When Na$_3$GaTe$_4$ [#121] is calculated with PBEsol, the density of states within about 0.2 eV of the Fermi level is 0.897 states/eV per atom. When Ru3CoCu6Al2 [Cm] (+4.5% uniaxial strain along [010], other dimensions held) is calculated with HSE06, the calculated band gap is 0.00 eV. We ran r²SCAN+D3(BJ) on CClF$_3$ [#36] (under 4.5 GPa pressure) and found that its volume is 12.5 Å³/atom. We ran mBEEF on SnGe3 [P-4m2] and found that its energy of formation is 0.06 eV/atom. When Cl (Cmce) is measured, the volume is 27.89 Å³/atom (55 K, diffraction). We ran vdW-DF3-opt1 on Cl [#139] and found that its volume is 21.9 Å³/atom. We ran BEEF-vdW on MgZrNi4 [F-43m] and found that its energy of formation is -0.41 eV/atom. We ran PBEsol on Ti$_6$Tl$_2$O [#225] and found that its energy of formation is -0.69 eV/atom. When Sc$_2$Ni$_2$Zn [#71] (under 6 GPa pressure) is calculated with SOGGA, the density of states within about 0.2 eV of the Fermi level is 0.603 states/eV per atom. We ran HSE06 on BaMgAg$_2$As$_2$O$_8$ [#147] (at the lattice parameters of BaMgAg$_2$V$_2$O$_8$) and found that its mean distance to the nearest neighbour is 1.903 Å and its mean distance from the As site to its 4 nearest neighbours is 1.696 Å. We ran PBEsol on Ga$_3$Al$_3$N$_5$P [#25] (-1% [010] uniaxial strain) and found that its volume is 12.1 Å³/atom. When Y$_4$LaIn$_3$O$_{12}$ [#2] is calculated with r2SCAN, the energy of formation is -3.04 eV/atom. When V$_5$Se$_2$S$_2$ [#12] ((001)-plane biaxial strain: +2.4%) is calculated with TASK, the density of states within about 0.2 eV of the Fermi level is 0.652 states/eV per atom. When HfNi$_2$Zn [#123] is calculated with PET-OMat-S (machine-learned potential), the volume is 14.1 Å³/atom. We ran HSE06 on Mg$_3$LiHg$_2$ [#123] and found that its density of states within about 0.2 eV of the Fermi level is 0.220 states/eV per atom. When BaLuTe2Cl [P4/mmm] is calculated with HSE06, the bulk modulus is 42 GPa. When CdCr2TiO6 [R3] is calculated with PBEsol (remark: without LO-TO splitting), the top optical phonon is 624 cm-1. When Mg$_4$PtPd$_2$Ag [#166] is calculated with vdW-DF3-opt2, the density of states within about 0.2 eV of the Fermi level is 0.359 states/eV per atom. We ran PBEsol on Sr$_3$Cu$_2$Fe$_2$O$_5$Se$_2$ [#139] and found that its net moment is 0.55 μB/atom. When BAlN$_2$ [#29] ((001)-plane biaxial strain: -1.5%) is calculated with r2SCAN, the volume is 7.7 Å³/atom. We ran r2SCAN on Fe$_7$Pb [#139] and found that its energy of formation is 0.18 eV/atom. We ran r2SCAN on MgSb2 [Cmce] and found that its volume is 28.6 Å³/atom. We ran HSE06 on AlGa$_6$As$_7$ [#160] and found that its calculated band gap is 1.45 eV. When Ga6TeSe2S3 [P3m1] (+1% uniaxial strain along [1-100]) is calculated with PET-OMat-S+D3(BJ) (machine-learned potential), the volume is 23.9 Å³/atom. When Mo2SSe3 [Pmn21] is calculated with r²SCAN+rVV10, the energy of formation is -0.71 eV/atom.